formula; symmetry; system; measured; functional; remark; result
delafossite copper indium oxide; -; +2.25% (0001) biaxial strain, out-of-plane dimension fixed; unstrained CuInO2 (3-layer polytype, R-3m): highest zone-centre phonon 678 cm⁻¹ (powder, Raman); r2SCAN meta-GGA; without LO-TO splitting; highest-frequency Γ mode without LO–TO splitting 641 cm-1
Zn₃Mg₂O₅; Cm; shear strain of +3% between the [010] and [001] directions; -; DFT (PBEsol); -; "⟨d_NN⟩ 1.970 angstrom; shortest center-to-vertex distance in the O coordination polyhedron 1.961 angstrom; maximum first-shell O–neighbour separation r_max 1.989 angstrom"
ScCu3In2O6; C2/m; +1.5% uniaxial strain along [010]; -; PBEsol+U; -; computed bandgap energy 1.0 eV
In₄P₃Sb; Amm2; -; -; r2SCAN meta-GGA; doubtful: the gap is so narrow that the bands may be crossed or inverted; computed direct band gap 0.015 eV
Ca4Al2TaNbO12; I4/mmm; -; -; DFT-LDA; -; computed direct band gap 1.282 eV
Hf₂LuCsO₆; Pmm2; -; -; MACE-MPA-0 (machine-learned potential); -; lowest zone-center optical phonon frequency (negative if imaginary) -28.09 cm-1
niobium phosphide (NbP); I4₁md; -; C11 350 GPa (tetragonal non-centrosymmetric, single crystal, 77 K, ultrasound pulse-echo), C33 280 GPa (tetragonal, 1.8 K, ultrasound pulse-echo with density); DFT (PBEsol); -; "Voigt–Reuss–Hill shear modulus 117.1 GPa; isotropic Young's modulus in the Voigt–Reuss–Hill (VRH) scheme 294.7 GPa; C11 350.2 GPa; C12 166.3 GPa; C13 133.8 GPa; C33 280.9 GPa"
Fe₂PBr; P4mm; ferromagnetic (100) sheets with alternating magnetization; -; PBE+D3(BJ); -; "mass density 5.279 g cm⁻³; ⟨d_NN⟩ 2.249 angstrom"